First-principles data

[r²SCAN+rVV10] sylvanite (AuAgTe4), Mn_Ag center, 1 of 4 replaced (remark: doubtful: this method may have relaxed the cell to another structure than the given one): substitutional energy = -0.16 eV
[AM05] GeBi2Sb2Te7 (P3m1), In_Sb center (site 1 of 2), 1 of 6 replaced (remark: doubtful: it includes the strain energy of another functional's geometry): substitutional energy = -0.20 eV
[DFT (PBEsol)] MgGeN2 (P3m1): bulk modulus B_0 = 140 GPa
[DFT-LDA] GeSi2C2Sn (P3m1), (11-20) surface, 6.9 Å film: valence band maximum below the vacuum level = 4.60 eV
[DFT (PBE)] Sb4S3Te3, neutral V_Te center (6-fold site) in a sheet, 20-atom simulation cell, with respect to the elemental phases: formation energy = 1.13 eV
[revPBE] Pb2TiTaO6 (P4/mmm), neutral Ti_i center, supercell size: 30 atoms: electronic DOS in a window of about ±0.4 eV centered on the Fermi energy = 0.350 states/eV per atom
[DFT (PBEsol)] SrAl2Si2 (P-3m1), (11-20) surface, 10.4 Å film: mean nearest-neighbour (NN) spacing = 2.608 angstrom, distance between the top and bottom atomic planes of the slab = 8.648 angstrom, minimum distance between any two atoms = 2.438 angstrom
[DFT (PBEsol)] ZrPtSi2 (Pmn2_1), neutral V_Si center (next to 4 Pt, 3 Si and 3 Zr), supercell size: 32 atoms: electronic DOS in a window of about ±0.4 eV centered on the Fermi energy = 0.360 states/eV per atom
[DFT-LDA] CdPSe3 (R-3), two-dimensional structure, number of layers: 1: valence band maximum below the vacuum level = 5.82 eV
[DFT (PBE)] PdNiSi2 (P2_1/m), (010)-oriented surface, d_slab = 6.8 Å: WF = 4.62 eV
[DFT (PBEsol)] Ag2Se (P2_12_12_1), (001)-oriented surface, d_slab = 7.7 Å (remark: doubtful: it includes the strain energy of another functional's geometry): γ_surf = 0.38 J m⁻²
[DFT (PBE)] ScAlO3 perovskite (Pnma), (001)-oriented surface, d_slab = 7.5 Å: valence band maximum below the vacuum level = 6.46 eV
[DFT (PBE)] Sb4SeTe5, Si_Sb center (next to 2 Se and 4 Te) in a sheet, 1 of 8 replaced: WF = 4.88 eV
[PET-OMat-S (machine-learned potential)] ScGaAl2N4 (Pm): enthalpy of formation = -1.22 eV atom⁻¹
[r2SCAN meta-GGA] Cd3S2Se (P-3m1), Bi_S center, 5.56% Bi-doped: electronic DOS in a window of about ±0.4 eV centered on the Fermi energy = 0.131 states/eV per atom
[PBE+D3] calcite (CaCO3): direction-averaged hole mass m_h (harmonic mean) = 2.594 m_0
[DFT (PBE)] Co2ZrSi2 (I4/mmm), (100)-oriented surface, d_slab = 5.6 Å: WF = 4.46 eV
[PET-OMat-S (machine-learned potential)] L12 TaCo3 (Pm-3m), neutral Ta vacancy, 32-atom cell, Co-rich: formation energy = 3.24 eV
[DFT (PBE)] CuInTe2 (C2/m), (010)-oriented surface, d_slab = 4.1 Å: valence band maximum below the vacuum level = 5.26 eV
[EAM (force field)] CoAg (R-3m), (11-20)-oriented surface, d_slab = 4.0 Å: γ_surf = 1.43 J m⁻²
[DFT (PBE)] Nb2CN (P-3m1), (10-10) surface, 7.8 Å film (remark: doubtful: it includes the strain energy of another functional's geometry): γ_surf = 2.22 J m⁻²
[DFT (PBEsol)] SrBiO2Cl (Cmcm), Se_Cl center, 25% Se-doped: calculated largest energy gap near the Fermi level = 2.706 eV, calculated E_LUMO − E_HOMO = 0.291 eV; vs expt.: undoped SrBiO2Cl (Cmcm): band gap 3.5 eV (powder)
[vdW-DF-C09] MgHg2, (001) film, about 14 Å thick (on the ordered crystal's own axes), with Cd for the outermost Hg: WF = 3.73 eV
[MACE-MPA-0 (machine-learned potential)] Sn2GeSiO8 (Imm2): enthalpy of formation = -1.97 eV atom⁻¹